DFT results

PbSeTe2Zn2 (Cm, monoclinic) was studied in r2SCAN meta-GGA (remark: without LO-TO splitting), where its maximum zone-center phonon frequency (no LO-TO splitting) equals 199 cm⁻¹.

In2GaAlSb4 (Pmm2) was studied in DFT-LDA (remark: without LO-TO splitting), where its maximum zone-center phonon frequency (no LO-TO splitting) equals 307 cm⁻¹.

Within DFT (PBE), rock-salt TiN (Fm-3m) (remark: without LO-TO splitting) is found to have a maximum zone-center phonon frequency (no LO-TO splitting) of 505 cm⁻¹.

Within DFT (PBEsol), Al5PAs4 (R3m) (remark: without LO-TO splitting) is found to have a maximum zone-center phonon frequency (no LO-TO splitting) of 434 cm⁻¹.

Within PET-OMat-S (machine-learned potential), zinc-blende Si0.5Ge0.5 (+2.25% shear strain between [110] and [001]) (remark: without LO-TO splitting) is found to have a maximum zone-center phonon frequency (no LO-TO splitting) of 402 cm⁻¹. Experimentally, Si0.5Ge0.5 (diamond-type random alloy, Fd-3m) has a highest zone-centre phonon of 490 cm⁻¹ (film, 300 K, Raman scattering).

MoNiP2 (P-3m1, trigonal) was studied in PET-OMat-S (machine-learned potential) (remark: without LO-TO splitting), where its maximum zone-center phonon frequency (no LO-TO splitting) equals 367 cm⁻¹.

TaW (Cmmm, orthorhombic) was studied in rev-vdW-DF2 (remark: without LO-TO splitting), where its maximum zone-center phonon frequency (no LO-TO splitting) equals 196 cm⁻¹.

ordered In0.5Ga1.5O3 (R3, rhombohedral) (+2.4% uniaxial strain along [0001]) was studied in DFT (PBE) (remark: without LO-TO splitting), where its maximum zone-center phonon frequency (no LO-TO splitting) equals 614 cm⁻¹.